Computed values

PET-OMat-S (machine-learned potential) run on trigonal GaAlBAs3 [P3m1], at a pressure of 10 GPa finished: average κL at room temperature = 17.46 W/mK, phonon thermal conductivity perpendicular to the c-axis at room temperature = 21.44 W/mK, c-axis lattice thermal conductivity at room temperature = 9.506 W/mK, average κL at room temperature (isotopically pure) = 17.67 W/mK
PET-MAD-S 1.6 (machine-learned potential) run on Al6P5As [P-4m2], -0.8% uniaxial strain along [001] finished: average κL at room temperature = 56.81 W/mK, phonon thermal conductivity perpendicular to the c-axis at room temperature = 66.56 W/mK, c-axis lattice thermal conductivity at room temperature = 37.29 W/mK, average κL at room temperature (isotopically pure) = 56.81 W/mK
r²SCAN run on trigonal HgZn5S3Se3 [P3m1] (remark: doubtful) finished: average κL at room temperature = 3.222 W/mK, c-axis lattice thermal conductivity at room temperature = 1.197 W/mK
r²SCAN run on trigonal GaAlAsSb [P3m1], at a pressure of 2 GPa finished: average κL at room temperature = 37.18 W/mK, phonon thermal conductivity perpendicular to the c-axis at room temperature = 41.27 W/mK, c-axis lattice thermal conductivity at room temperature = 29.00 W/mK, average κL at room temperature (isotopically pure) = 38.04 W/mK
r²SCAN run on zircon-type ScPO4 [I41/amd] finished: average κL at room temperature = 17.73 W/mK, phonon thermal conductivity perpendicular to the c-axis at room temperature = 15.03 W/mK, c-axis lattice thermal conductivity at room temperature = 23.15 W/mK, average κL at room temperature (isotopically pure) = 17.77 W/mK
GGA-PBEsol run on trigonal KRhS2 [P-3m1] (remark: doubtful: two programs disagree under PBEsol) finished: average κL at room temperature = 14.15 W/mK, average κL at room temperature (isotopically pure) = 14.42 W/mK
PET-OMat-S+D3(BJ) (machine-learned potential) run on emplectite (CuBiS2), -1.6% [001] uniaxial strain finished: average κL at room temperature = 2.793 W/mK, average κL at room temperature (isotopically pure) = 2.799 W/mK [measured: unstrained CuBiS2 (Pnma): thermal conductivity 0.5 W/(m K) (300 K)]
GGA-PBEsol run on RbSnAs [P3m1] finished: average κL at room temperature = 2.212 W/mK, phonon thermal conductivity perpendicular to the c-axis at room temperature = 2.460 W/mK, c-axis lattice thermal conductivity at room temperature = 1.717 W/mK, average κL at room temperature (isotopically pure) = 2.231 W/mK
r²SCAN run on LiZn2InO4 [I-42m] finished: average κL at room temperature = 14.51 W/mK, phonon thermal conductivity perpendicular to the c-axis at room temperature = 14.20 W/mK, c-axis lattice thermal conductivity at room temperature = 15.13 W/mK, average κL at room temperature (isotopically pure) = 14.89 W/mK
GGA-PBEsol run on zinc blende MgSe finished: average κL at room temperature = 17.85 W/mK, average κL at room temperature (isotopically pure) = 19.10 W/mK
r²SCAN run on tetragonal LaNbO4 (remark: doubtful) finished: average κL at room temperature = 3.253 W/mK, phonon thermal conductivity perpendicular to the c-axis at room temperature = 3.444 W/mK, c-axis lattice thermal conductivity at room temperature = 2.870 W/mK, average κL at room temperature (isotopically pure) = 3.254 W/mK
GGA-PBEsol run on zinc blende BeS [F-43m] finished: average κL at room temperature = 182.8 W/mK, average κL at room temperature (isotopically pure) = 202.4 W/mK
PET-OMat-S (machine-learned potential) run on rhombohedral Li4NCl [R-3m], (0001) biaxial strain, ε = +0.5% finished: average κL at room temperature = 2.334 W/mK, phonon thermal conductivity perpendicular to the c-axis at room temperature = 2.619 W/mK, c-axis lattice thermal conductivity at room temperature = 1.764 W/mK, average κL at room temperature (isotopically pure) = 2.355 W/mK
PET-OMat-S (machine-learned potential) run on trigonal SnSi3 [P-3m1], at a pressure of 1.5 GPa finished: average κL at room temperature = 37.53 W/mK, phonon thermal conductivity perpendicular to the c-axis at room temperature = 42.28 W/mK, c-axis lattice thermal conductivity at room temperature = 28.01 W/mK, average κL at room temperature (isotopically pure) = 40.92 W/mK
PET-OMAD-S (machine-learned potential) run on HfSnO4 [I-4m2], -0.8% biaxial strain in the (110) plane finished: average κL at room temperature = 16.92 W/mK, phonon thermal conductivity perpendicular to the c-axis at room temperature = 20.81 W/mK, c-axis lattice thermal conductivity at room temperature = 9.145 W/mK, average κL at room temperature (isotopically pure) = 17.11 W/mK
PET-OMAD-S (machine-learned potential) run on B3 BeTe, under +2.25% shear between [110] and [001] finished: average κL at room temperature = 86.03 W/mK, average κL at room temperature (isotopically pure) = 164.3 W/mK
PET-OMat-S (machine-learned potential) run on In2AlAsSb2 [I-4m2], +4.5% biaxial strain in the (001) plane finished: average κL at room temperature = 10.66 W/mK, phonon thermal conductivity perpendicular to the c-axis at room temperature = 12.52 W/mK, average κL at room temperature (isotopically pure) = 10.71 W/mK
r²SCAN run on hexagonal LiBeSb [P63mc] finished: average κL at room temperature = 9.288 W/mK, phonon thermal conductivity perpendicular to the c-axis at room temperature = 8.557 W/mK, average κL at room temperature (isotopically pure) = 9.462 W/mK
PET-OMAD-S (machine-learned potential) run on scheelite ScVO4 finished: average κL at room temperature = 4.770 W/mK, phonon thermal conductivity perpendicular to the c-axis at room temperature = 5.452 W/mK, c-axis lattice thermal conductivity at room temperature = 3.406 W/mK, average κL at room temperature (isotopically pure) = 4.772 W/mK
PET-OMAD-S (machine-learned potential) run on Al2NP [Pmc21], at 8 GPa finished: average κL at room temperature = 46.28 W/mK, average κL at room temperature (isotopically pure) = 46.29 W/mK
GGA-PBEsol run on SiSn [Cm] (remark: doubtful) finished: average κL at room temperature = 14.37 W/mK, average κL at room temperature (isotopically pure) = 15.38 W/mK
GGA-PBEsol run on Mg2CdZn2O5 [R-3m], +1.5% uniaxial strain along [1-100] (remark: doubtful: the result may have an error that comes from the set-up or the analysis) finished: average κL at room temperature = 5.311 W/mK, phonon thermal conductivity perpendicular to the c-axis at room temperature = 5.979 W/mK, c-axis lattice thermal conductivity at room temperature = 3.976 W/mK, average κL at room temperature (isotopically pure) = 5.384 W/mK
PET-MAD-S 1.6 (machine-learned potential) run on trigonal NaLiMgSe2 [P3m1] finished: average κL at room temperature = 2.792 W/mK, phonon thermal conductivity perpendicular to the c-axis at room temperature = 3.468 W/mK, c-axis lattice thermal conductivity at room temperature = 1.440 W/mK, average κL at room temperature (isotopically pure) = 2.837 W/mK
PET-OMat-S (machine-learned potential) run on orthorhombic InAl3As4 [Amm2] finished: average κL at room temperature = 22.54 W/mK, average κL at room temperature (isotopically pure) = 22.58 W/mK